PBEsol run on hafnium cobalt nickel silicide HfCoNiSi2 (space group I-4m2), (100) surface, thickness t = 5.5 Å finished: magnetic moment = 0.06 μB per atom
optB88-vdW run on potassium lanthanum titanium oxide KLaTi2O6 (space group P4/mmm), neutral O monovacancy (site 2 of 3), 40-atom host supercell finished: calculated widest gap near the Fermi level = 2.330 eV, calculated gap between filled and empty levels = 0.000 eV
PBE0@PBE run on CaZrTa2O8 (space group C2) finished: calculated widest gap near the Fermi level = 6.213 eV, calculated gap between filled and empty levels = 6.213 eV
PBE run on lanthanum selenide LaSe, (001)-oriented film, around 9 angstroms thick, outermost lanthanum swapped out for manganese finished: magnetic moment = 1.57 μB per atom
r²SCAN run on Mo2Si3C5 (space group Imm2) finished: density = 4.866 g/cm³, mean distance to the nearest neighbour = 1.920 Å, lattice constant a = 3.174 Å, lattice constant b = 15.27 Å, lattice constant c = 4.733 Å, mean distance from Mo to its 4 nearest neighbours = 2.060 Å
PBE+D3(BJ) run on ordered WS1.2Se0.8 (space group Cm), two-dimensional crystal, number of layers: 2 finished: hole mass (harmonic mean over directions) = 1.019 m_e
PBEsol run on Ti2NCl(10-10) slab (space group P-3m1), thickness t = 5.3 Å (remark: doubtful) finished: density of states within about 0.2 eV of the Fermi level = 0.449 states/eV per atom
PBE run on HfTiTaN3 (space group P3m1), (11-20) surface, 6.1 Å film (remark: doubtful: it includes the strain energy of another functional's geometry) finished: surface energy = 2.59 J/m²
vdW-DF-cx run on BaSrCuWO6 (space group I-4) (remark: doubtful: it relaxed to a cell whose proportions differ from the given one's by over 8%) finished: density of states within about 0.4 eV of the Fermi level = 0.313 states/eV per atom, largest spin moment on one atom = 0.000 μB, energy of mixing from Sr2CuWO6 and Ba2CuWO6 in the I4/m structure = 12.17 meV/atom
PBEsol run on nickel sulfide NiS, (001)-oriented film, ~14 Å thick finished: density of states within about 0.2 eV of the Fermi level = 0.793 states/eV per atom
PBEsol run on orthorhombic BaCl2 (space group Pnma), La substituting for Ba, 25% La finished: lattice constant a = 7.894 Å, lattice constant b = 4.412 Å, lattice constant c = 9.378 Å, mean distance from the doped site to its 9 nearest neighbours = 3.143 Å, change in volume per atom = -4.117 %
PET-MAD-S 1.6 (machine-learned potential) run on AuInGa intermetallic (space group F-43m), neutral Ga-on-In antisite, 24-atom cell, μ_i = μ_i(pure element) finished: formation energy = 0.05 eV
PBE run on La2Sn intermetallic (space group P63/mmc), (10-10) surface, thickness t = 9.8 Å finished: density of states within about 0.2 eV of the Fermi level = 1.233 states/eV per atom
r²SCAN run on KH2N(100) slab (space group P42/ncm), thickness t = 7.4 Å finished: electron affinity = 0.89 eV
PBEsol run on ordered In0.5Ga0.5P0.5As0.5 (space group Cm) finished: mean distance from As to its 4 nearest neighbours = 2.540 Å
PET-OMat-S (machine-learned potential) run on ordered In0.5Ga0.25Al0.25As (space group R3m), neutral Al monovacancy, 32-atom cell, μ_i = μ_i(pure element) finished: formation energy = 3.27 eV
PET-MAD-S 1.6 (machine-learned potential) run on AlIn2GaN4 (space group Pm) finished: shear modulus (Hill average) = 78.84 GPa, Young's modulus (Hill average) = 203.7 GPa, energy of mixing from In3GaN4 and Al3GaN4 in the Pm structure = 74.69 meV/atom, Poisson's ratio (Hill average) = 0.292, Vickers hardness (empirical estimate) = 11.90 GPa, longitudinal speed of sound in a polycrystal = 6.667 km/s
PBE run on ordered Ga0.4Al0.6(010) slab (space group C2/m), thickness t = 8.8 Å finished: mean distance to the nearest neighbour = 2.777 Å, distance between the film's outermost nuclei = 7.273 Å, shortest distance between two atoms = 2.727 Å
PBEsol run on hafnium titanium niobium nitride HfTiNbN3 (space group Imm2), neutral N monovacancy (site 2 of 3), 30-atom host supercell finished: density of states within about 0.4 eV of the Fermi level = 0.410 states/eV per atom
optB88-vdW run on Co5Os intermetallic (space group R32) (remark: doubtful: it includes the strain energy of another functional's geometry) finished: formation energy = 0.08 eV per atom
PET-OMAD-S (machine-learned potential) run on Mg6As2PBr3 (space group R32) finished: shear modulus (Hill average) = 14.90 GPa, Young's modulus (Hill average) = 40.15 GPa, highest zone-centre vibration of the computed cell = 288.1 cm⁻¹, energy of mixing from Mg2PBr and Mg2AsBr in the P-6m2 structure = -1.052 meV/atom, Poisson's ratio (Hill average) = 0.347
PBEsol run on příbramite (CuSbSe2) (space group Pnma), (010) surface, thickness t = 4.0 Å (remark: doubtful: it includes the strain energy of another functional's geometry) finished: surface energy = 0.35 J/m²
WC run on In3PAs2 (space group Imm2) (remark: doubtful: so small a gap may close between the k-points) finished: calculated band gap = 0.03 eV; vs experimental value: In3PAs2 (alloy, F-43m): band gap 0.7 eV (0 K, transmission edge and photoluminescence)
LAK run on silver gold fluoride AgAuF4 (space group I4/mcm) (remark: doubtful: it includes the strain energy of another functional's geometry) finished: formation energy = -1.49 eV per atom